Calculated properties

antiferrodistortive strontium titanium oxide, arsenic-on-titanium substitution, 1/8 substitution by DFT (r2SCAN) (remark: doubtful: the moment doesn't fit the electron count, so bands are partly filled on this k-mesh) -> calculated max. energy gap near EF 2.410 eV, calculated gap between the highest occupied and lowest unoccupied levels 0.000 eV; vs observed: undoped SrTiO3 (perovskite, I4/mcm): band gap 3.22 eV (single crystal, 8 K, photoluminescence)
Ge1 Se4 Sn3 (space group Pm), tellurium-on-selenium substitution (site 1 of 4), 1/16 substitution by HSEsol -> calculated max. energy gap near EF 0.956 eV, calculated gap between the highest occupied and lowest unoccupied levels 0.956 eV
In1 N2 Sc1 (space group R3m) by hybrid DFT (HSE06) -> calculated max. energy gap near EF 1.870 eV, calculated gap between the highest occupied and lowest unoccupied levels 1.870 eV
Ba1 Br2 H1 (space group P2/m) by DFT (PBEsol) -> calculated max. energy gap near EF 4.609 eV, calculated gap between the highest occupied and lowest unoccupied levels 4.609 eV
FeSi2 (space group Cmce), Zr substituting for Fe (site 2 of 2), 1 in 16 by AK13 -> calculated max. energy gap near EF 0.580 eV, calculated gap between the highest occupied and lowest unoccupied levels 0.580 eV; vs observed: undoped FeSi2 (Cmce): band gap 0.88 eV (thermal gap, extrapolated to 0 K, intrinsic resistivity)
Mg1 Se3 Te1 Zn3 (space group P3m1) by hybrid DFT (HSE06) -> calculated max. energy gap near EF 1.512 eV, calculated gap between the highest occupied and lowest unoccupied levels 1.512 eV
rhombohedral bismuth triselenide (space group R-3m) by r2SCAN+D3(BJ) -> calculated max. energy gap near EF 0.660 eV, calculated gap between the highest occupied and lowest unoccupied levels 0.660 eV; vs observed: optical gap 0.3 eV (infrared transmission and reflection on cleaved flakes)
Al2 Ge1 Mg3 O8 (space group Cm), neutral vacant oxygen site (site 6 of 8), 28-site supercell by hybrid DFT (HSE06) -> calculated max. energy gap near EF 2.625 eV, calculated gap between the highest occupied and lowest unoccupied levels 1.700 eV
pyrite-type GeN2 (space group Pa-3) by hybrid DFT (HSE06) -> calculated max. energy gap near EF 3.875 eV, calculated gap between the highest occupied and lowest unoccupied levels 3.875 eV
W2S3Se (space group Imm2), neutral Se vacancy, 24-atom cell by HSE06+D3(BJ) -> calculated max. energy gap near EF 1.011 eV, calculated gap between the highest occupied and lowest unoccupied levels 1.011 eV
Hf1 Se10 Zr4 (space group C2/m), phosphorus-on-selenium substitution (site 3 of 5), 1/30 substitution by HSE06+D3(BJ) -> calculated max. energy gap near EF 0.846 eV, calculated gap between the highest occupied and lowest unoccupied levels 0.000 eV
Cd5 Mg1 Se1 Te5 (space group Pm), sulfur-on-tellurium substitution (site 1 of 5), 1/10 substitution by hybrid DFT (HSE06) -> calculated max. energy gap near EF 1.499 eV, calculated gap between the highest occupied and lowest unoccupied levels 1.499 eV
Al3 As7 Ga3 In1 (space group Cm), neutral aluminum-on-gallium antisite defect (site 3 of 3), 42-site supercell by HISS -> calculated max. energy gap near EF 1.507 eV, calculated gap between the highest occupied and lowest unoccupied levels 1.507 eV
MgAl2O4 spinel (space group Fd-3m), Cu substituting for Mg, 25% Cu by HSE06+SOC (remark: doubtful: the cells may differ in a second way, such as a distortion that only some of them made, so their differences needn't come from the stated change) -> calculated max. energy gap near EF 3.188 eV, calculated gap between the highest occupied and lowest unoccupied levels 3.188 eV
Al1 Ga4 In1 Sb6 (space group P2) by DFT (r2SCAN) -> calculated max. energy gap near EF 0.482 eV, calculated gap between the highest occupied and lowest unoccupied levels 0.482 eV
Sc2Te3 (scandium sesquitelluride) (space group P-1), arsenic-on-tellurium substitution (site 1 of 6), 1/24 substitution by hybrid DFT (HSE06) (remark: doubtful: the k-mesh, or the interpolation on it, may be too coarse) -> calculated max. energy gap near EF 0.711 eV
monoclinic InVO4 (space group C2/m) by hybrid DFT (HSE06) -> calculated max. energy gap near EF 4.535 eV, calculated gap between the highest occupied and lowest unoccupied levels 4.535 eV
Fr1 Sc1 Se2 (space group P6_3/mmc) by B1WC -> calculated max. energy gap near EF 2.284 eV, calculated gap between the highest occupied and lowest unoccupied levels 2.284 eV
Cd5 S3 Se2 (space group C2), neutral vacant sulfur site (site 2 of 2), 30-site supercell by r2SCAN+D3(BJ) -> calculated max. energy gap near EF 1.922 eV, calculated gap between the highest occupied and lowest unoccupied levels 1.922 eV
Hg1 I2 Pb2 S2 (space group C2/m), neutral vacant lead site, 35-site supercell by rVV10 -> calculated max. energy gap near EF 1.895 eV, calculated gap between the highest occupied and lowest unoccupied levels 0.000 eV
MgHgZn3Te5 (space group R3m), Bi substituting for Mg, 1 in 4 by r2SCAN+D4 -> calculated max. energy gap near EF 0.843 eV, calculated gap between the highest occupied and lowest unoccupied levels 0.000 eV
MgTe (magnesium telluride) (space group R-3m), arsenic-on-tellurium substitution, 1/14 substitution by rVV10 -> calculated max. energy gap near EF 1.526 eV, calculated gap between the highest occupied and lowest unoccupied levels 0.000 eV; vs observed: undoped MgTe (phase not stated): band gap 3.49 eV
As1 Be2 Ge2 P3 (space group C2), gallium-on-beryllium substitution, 1/8 substitution by DFT (LDA) -> calculated max. energy gap near EF 0.773 eV, calculated gap between the highest occupied and lowest unoccupied levels 0.000 eV
Al4 B1 Ga1 N6 (space group P3), neutral vacant gallium site, 72-site supercell by HISS -> calculated max. energy gap near EF 2.613 eV, calculated gap between the highest occupied and lowest unoccupied levels 2.001 eV, M_tot per cell 3 μ_B, maximum atom-resolved spin moment 0.553 μ_B
AgNi2GaF8 (space group Cmmm), neutral Ag-on-Ni antisite, 24-atom cell by r2SCAN+rVV10 (remark: doubtful: the moment doesn't fit the electron count, so bands are partly filled on this k-mesh) -> calculated max. energy gap near EF 1.877 eV, calculated gap between the highest occupied and lowest unoccupied levels 0.000 eV
Al4 As6 Ga1 In1 (space group P3m1) by hybrid DFT (HSE06) -> calculated max. energy gap near EF 1.389 eV, calculated gap between the highest occupied and lowest unoccupied levels 1.389 eV
Al7 Ga1 P8 (space group P3m1), neutral aluminum-on-gallium antisite defect, 64-site supercell by B1WC -> calculated max. energy gap near EF 2.578 eV, calculated gap between the highest occupied and lowest unoccupied levels 2.578 eV
GeO (germanium(II) oxide), aluminum-on-germanium substitution in a sheet, x_Al = 12.5% by hybrid DFT (HSE06) -> calculated max. energy gap near EF 1.663 eV, calculated gap between the highest occupied and lowest unoccupied levels 1.663 eV, M_tot per cell 1 μ_B, maximum atom-resolved spin moment 0.094 μ_B
wurtzite-kesterite Ag2ZnSiS4 by AM05 -> calculated max. energy gap near EF 1.908 eV, calculated gap between the highest occupied and lowest unoccupied levels 1.908 eV; vs observed: band gap 3.28 eV (monoclinic, direct)
Fe1 Li1 O6 Ti2 (space group R3), neutral vacant oxygen site (site 2 of 2), 40-site supercell by DD-r2SCANH (remark: not the ground state; doubtful) -> calculated max. energy gap near EF 0.937 eV
Cd3 Pb3 S4 Se2 (space group Cm), neutral vacant cadmium site (next to 4 S), 36-site supercell by r2SCAN0 (remark: doubtful) -> calculated max. energy gap near EF 1.806 eV
chalcopyrite zinc silicon diarsenide, tellurium-on-arsenic substitution, 1/16 substitution by DFT (r2SCAN) -> calculated max. energy gap near EF 1.177 eV, calculated gap between the highest occupied and lowest unoccupied levels 0.000 eV; vs observed: undoped ZnSiAs2 (I-42d): band gap 1.7 eV